* Ti<sub>4</sub>CN<sub>3</sub> (Pmmm): PBEsol a 2.989 angstrom, b-axis length 4.218 angstrom, unit cell dimension c 5.987 angstrom
* Si4GeSn3 (P2): r²SCAN+SOC density of electronic states g(E) within roughly 0.4 eV on either side of the Fermi level 0.041 states/eV per atom
* PbAs2O6 (P-31m), (11-20) surface, 7.5 Å film: PBEsol ionisation energy 7.21 eV
* tetragonal barium metatitanate (P4mm): PBEsol a 3.967 angstrom, D<sub>calc</sub> 6.045 g cm⁻³, mean NN distance 2.089 angstrom, mean Ba–neighbor distance (8 nearest neighbors) 2.798 angstrom; vs experiment: a = 3.996, c = 4.029 Å (powder XRD), density = 6.02 g/cm³ (perovskite)